Calculated properties

When the (10-10) surface of Pb3STe2 (P-3m1) (7.8 Å film) is calculated with HSE03, the ionization energy is 4.93 eV.

We ran EAM (force field) on Fe3Ni5 (Amm2) and found that its bulk elastic modulus is 139 GPa.

When PtPdAlZn (Fmmm) is calculated with DFT-PBEsol, the density of states within about 0.4 eV of the Fermi energy is 0.303 states/eV per atom.

When a zinc blende AlP(110) slab (13.6 Å thick film) is calculated with HSE06@PBE, the theoretical band gap is 1.80 eV. In experiments on bulk AlP (F-43m), the band gap is 2.45 eV (300 K, indirect absorption edge).

We ran HSEsol on ordered In0.5Ga0.5P (Pmn21) and found that its theoretical band gap is 1.70 eV. Experimentally, In0.5Ga0.5P (alloy, F-43m) has a band gap of 1.9 eV (295 K).

We ran DFT-r2SCAN on a BaSeS(010) slab (Cc) (4.9 Å thick film) and found that its electron affinity (EA) is 3.48 eV.

When an AgGaSSe(010) slab (Cc) (8.2 Å thick film) is calculated with DFT-PBEsol, the specific surface energy is 0.39 J/m2.

When a CuAl2-type Ta2Ni(101) slab (3.8 Å thick film) is calculated with PET-OMat-S (machine-learned potential), the specific surface energy is 2.67 J/m2.

When an ordered GaP0.5As0.5(11-20) slab (R3m) (5.8 Å thick film) is calculated with DFT (LDA), the mean nearest-neighbour (NN) spacing is 2.354 angstrom, the height difference between the highest and lowest nuclei in the film is 4.474 angstrom and the shortest interatomic distance is 2.301 angstrom.

We ran DFT-r2SCAN on a MgZn2-type CaLi2(10-10) slab (10.6 Å thick film) and found that its density of states within about 0.2 eV of the Fermi energy is 0.705 states/eV per atom.

When a free-standing 2D crystal of MoSeTe (P63mc) (4-layer) is calculated with DFT (LDA) (remark: doubtful), the electron affinity (EA) is 5.49 eV.

We ran DFT (LDA) on ordered GeS0.5Se0.5 (Pmn21) and found that its ΔH_f is -0.30 eV per atom.

When a neutral N vacancy in a sheet of AlN (32-atom cell) is calculated with DFT-r2SCAN, the ionization energy is 2.77 eV.

When the (100) surface of HfO2 (P42/nmc) (5.3 Å film) is calculated with PBE0@PBE, the ionization energy is 6.13 eV.

We ran DFT-PBEsol on a neutral interstitial Cu atom in AgTaS3 (Cmcm) (30-atom supercell) (remark: doubtful) and found that its density of states within about 0.4 eV of the Fermi energy is 0.130 states/eV per atom.

We ran MACE-MPA-0 (machine-learned potential) on SrCaSn2O6 (Fm-3m) and found that its V/N is 13.7 Å³ per atom.

When Sc2AlGa3As6 (P31m) is calculated with DFT-PBEsol, the ΔH_f is -0.43 eV per atom.

When AuTe2I (Pmma) is calculated with rVV10, the density of states within about 0.4 eV of the Fermi energy is 0.197 states/eV per atom.

We ran DFT-PBEsol on ordered NiSn0.25Si0.75 (Pmm2) and found that its density of states within about 0.4 eV of the Fermi energy is 0.323 states/eV per atom.

We ran PET-MAD-S 1.6 (machine-learned potential) on a S atom occupying a N lattice site (next to 6 Zr) in Zr2NbN3 (P-3m1) (substitution level 1/12) and found that its ΔE_sub is 2.14 eV.

When TiVMnFe (P4mm) is calculated with DFT-PBEsol (remark: doubtful), the density of states within about 0.2 eV of the Fermi energy is 0.285 states/eV per atom.

When the (110) surface of WNi (P4/mmm) (11.3 Å film) is calculated with LDA (VWN) (remark: doubtful: it includes the strain energy of another functional's geometry), the specific surface energy is 3.19 J/m2.

We ran LDA (VWN) on a RuFe2Ni(110) slab (P4/mmm) (8.4 Å thick film) and found that its density of states within about 0.2 eV of the Fermi energy is 1.617 states/eV per atom, its spin polarisation near the Fermi level is -2.93 % and its largest atomic spin magnetic moment is 2.799 μ_B.

We ran PET-OMAD-S (machine-learned potential) on InGaPAs (Pm) and found that its aggregate shear-wave velocity V_S is 2.546 km/s and its θ_D from elastic constants is 293.0 K.